DFT results

Q: What does LDA give for C10H14MgN4O8 (space group P-1) (external pressure of 3 GPa) (remark: doubtful)?
A: The orientationally averaged effective hole mass (harmonic average) is 6.503 mₑ.

Q: What does SCAN give for LaPdIn2Si (space group I4mm) (+5.4% [001]/[100] shear strain)?
A: The electronic density of states near the Fermi level (within about 0.2 eV) is 0.283 states/eV per atom.

Q: What does r2SCAN give for LaPtInO6 (space group P312)?
A: The D_calc is 7.019 g cm⁻³, the length of lattice vector a is 5.435 Å, the lattice parameter c is 5.038 Å and the ⟨d⟩ from the In site to its 6 NNs is 2.164 Å.

Q: What does PBEsol give for Fe4Co3Pd (space group I4/mmm)?
A: The ΔHf is 0.04 eV/atom.

Q: What does r2SCAN give for MoTlOF2 (space group P4/mmm) (remark: doubtful)?
A: The magnetic moment is 0.21 μB per atom.

Q: What does r2SCAN give for K3TeO3F3 (space group R3) (remark: doubtful: two programs disagree under PBEsol)?
A: The V/N is 17.1 Å³/atom.

Task: estimate the r²SCAN-L result for Hf4WSe5Te5 (space group P3m1) (remark: doubtful: it includes the strain energy of another functional's geometry).
Answer: ΔHf -0.95 eV/atom

Task: estimate the PBEsol+DMFT result for ScRhGa (space group Pnma) (on the lattice of ScRhSi).
Answer: largest long-lived d-shell local moment in the paramagnetic state 0.036 μB, largest instantaneous d-shell magnetic moment 1.175 μB and quasiparticle mass enhancement 1.022

Q: What does PBEsol give for Cs2Te3 (space group Cmc21) (-2% strain applied along the [100] axis)?
A: The V/N is 42.3 Å³/atom.

Task: estimate the HSE06 result for UPdSn (space group P63/mmc).
Answer: calculated VBM–CBM gap 0.00 eV
When UPdSn (P63/mmc) is measured, the band gap is 0 eV (CaIn2 type, a metal, no gap).

Q: What does HSE06 give for MnFe4Co2Pd (space group I4/mmm)?
A: The electronic density of states near the Fermi level (within about 0.2 eV) is 0.337 states/eV per atom, the spin polarization near the Fermi level is -29.84 % and the largest single-site spin moment (m_max) is 3.475 μB.

Task: estimate the PBEsol+D3 result for CS2 (space group P42/mnm).
Answer: me* 0.97 mₑ

Q: What does rMS-RPBEl give for GaGeBi2 (space group Fm-3m) (remark: doubtful)?
A: The electronic density of states near the Fermi level (within about 0.2 eV) is 0.597 states/eV per atom and the Fermi-surface average of vF is 9.970 10⁵ m/s.

Q: What does HSE06 give for Nb2VPt (space group P42/mmc) (non-spin-polarized)?
A: The electronic density of states near the Fermi level (within about 0.4 eV) is 0.821 states/eV per atom and the ΔE with respect to the FM-initialized state is 293.7 meV per V atom.

Q: What does PBEsol give for Pb2GeHgTe4 (space group Cmmm)?
A: The V/N is 30.1 Å³/atom.

Q: What does PBEsol give for YCrFeCoC (space group Pmmm) (-4.5% biaxial strain in the (001) plane, other dimensions held)?
A: The electronic density of states near the Fermi level (within about 0.2 eV) is 0.785 states/eV per atom, the spin polarization near the Fermi level is -16.47 %, the largest single-site spin moment (m_max) is 0.964 μB, the energy relative to the unstrained structure is 74.60 meV atom⁻¹ and the average in-plane stress (tensile positive) is -25.25 GPa.

Task: estimate the PBEsol result for UNi2Ge2 (space group I4/mmm) ((100)-plane biaxial strain: +2%).
Answer: V/N 15.6 Å³/atom
Experimentally, unstrained UNi2Ge2 (I4/mmm) has a volume of 15.96 Å³/atom (diffraction).

Task: estimate the r2SCAN result for SrCuSe2 (space group Cmcm) ((001)-plane biaxial strain: +1.2%).
Answer: electronic density of states near the Fermi level (within about 0.2 eV) 0.138 states/eV per atom, energy relative to the unstrained structure 1.954 meV atom⁻¹ and average in-plane stress (tensile positive) 1.033 GPa

Task: estimate the PBEsol result for ZnPb4Se2Te3 (space group C2/m) (on the lattice of ZnHg4Se2Te3).
Answer: electronic density of states near the Fermi level (within about 0.2 eV) 0.092 states/eV per atom

Q: What does MACE-MPA-0 (machine-learned potential) give for IrAlO4 (space group I41md) (-1% strain applied along the [110] axis)?
A: The energy relative to the unstrained structure is 0.326 meV atom⁻¹ and the uniaxial normal stress (compression negative) is -1.050 GPa.

Task: estimate the SevenNet-0 (machine-learned potential) result for Ba2Lu2S5 (space group Ima2).
Answer: incompressibility 43 GPa

Q: What does HSE06 give for Ca5B3O9F (space group Cm)?
A: The calculated minimum vertical band gap is 6.021 eV.

Q: What does HSEsol give for AlGaNAs (space group Pmm2) (Pmm2 order with 67% unlike pairs)?
A: The calculated VBM–CBM gap is 0.00 eV.

Q: What does r2SCAN give for IrIn6O12 (space group R-3) (+1% uniaxial strain along [0001])?
A: The average lateral strain is -0.324 %.

Task: estimate the PBEsol result for TaSn2 (space group P6422).
Answer: V/N 20.2 Å³/atom
Experimentally, TaSn2 (Fddd) has a volume of 22.04 Å³/atom (diffraction).

Q: What does PBEsol give for YZnGa (space group Imm2) (-2% strain applied along the [001] axis)?
A: The V/N is 19.1 Å³/atom.

Q: What does r²SCAN+rVV10 give for KLiCd3O4 (space group Cm)?
A: The calculated minimum vertical band gap is 1.079 eV.

Task: estimate the PBEsol result for MnRhCu6 (space group Fmmm).
Answer: V/N 12.0 Å³/atom

Task: estimate the HSE03 result for CoAgCu2 (space group Pmm2).
Answer: magnetic moment 0.49 μB per atom

Q: What does BEEF-vdW give for IrCo4Ni2 (space group R3m)?
A: The electronic density of states near the Fermi level (within about 0.2 eV) is 1.158 states/eV per atom, the spin polarization near the Fermi level is -47.26 % and the largest single-site spin moment (m_max) is 1.702 μB.

Q: What does r²SCAN+SOC give for Nb2AlW12 (space group I4/m) (+3% [110]/[001] shear strain)?
A: The electronic density of states near the Fermi level (within about 0.4 eV) is 0.508 states/eV per atom.

Q: What does PBEsol give for Sn2P3O10 (space group Cm)?
A: The V/N is 12.8 Å³/atom.